Simulation summary

According to PW91, ScAlN2 (space group P4/mmm) (on the lattice of ScGaN2) has a calculated E_g (direct) of 0.871 eV.

According to PBE, ordered Sn0.5Ge0.5O2 (space group P21/c) (+1.6% biaxial strain in the (001) plane) has a V/N of 11 A^3/atom.

According to PBEsol, IrRu3 (space group Pm-3m) has a ΔH_f of 0.0 eV per atom.

According to r²SCAN, ZrSnSe4 (space group P2/m) (remark: doubtful: it includes the strain energy of another functional's geometry) has a ΔH_f of -0.9 eV per atom.

At the PBE level, SrKCO3F (space group P-6m2) (+1.5% uniaxial strain along [0001], other dimensions held) shows a CBM effective mass of 0.62 m_0.

According to PET-OMAD-S (machine-learned potential), BiInK2I6 (space group Fm-3m) has a V/N of 46 A^3/atom.

According to EAM (force field), CoAg (space group Pm-3m) (remark: without LO-TO splitting) has a maximum zone-center phonon frequency (no LO-TO splitting) of 211 cm-1.

At the r²SCAN level, YLaO3 (space group P-3m1) (-0.5% biaxial strain in the (10-10) plane) (remark: without LO-TO splitting) shows a maximum zone-center phonon frequency (no LO-TO splitting) of 554 cm-1.

According to LDA, KCl (space group Fm-3m) (at 3 GPa) has a CBM effective mass of 0.40 m_0. Experimentally, KCl (Fm-3m) at ambient pressure has an electron mass of 0.922 m_e (polaron mass, low temperature, cyclotron resonance).

At the PBEsol level, ScYSi2O7 (space group C2) (+1.2% biaxial strain in the (001) plane) (remark: without LO-TO splitting) shows a maximum zone-center phonon frequency (no LO-TO splitting) of 1026 cm-1.

At the r²SCAN level, InP (space group P63mc) (on the lattice of InAs) (remark: without LO-TO splitting) shows a maximum zone-center phonon frequency (no LO-TO splitting) of 290 cm-1. Experimentally, unstrained InP (zincblende, F-43m) has a highest zone-centre phonon of 308.2 cm⁻¹ (4.2 K, quoted from earlier work).

According to RPBE, a free-standing 2D crystal of ZrSSe has a calculated band gap E_g of 0.8 eV.

At the LDA level, TaAlO4 (space group Cmmm) (at 15 GPa) shows a calculated E_g (direct) of 1.598 eV.

At the PBEsol level, ordered InP0.25As0.5Sb0.25 (space group Cm) shows a ΔH_f of -0.1 eV per atom.

At the HSE06@PBE level, 8H-ZnS (space group P63mc) shows a calculated E_g (direct) of 3.179 eV. Experiment gives it a band gap of 3.83 eV (8H).

At the LDA level, Ag3Cu3Sn2 (space group Pmm2) (-2% biaxial strain in the (001) plane) (remark: doubtful) shows a strain energy per atom of 6.154 meV/atom.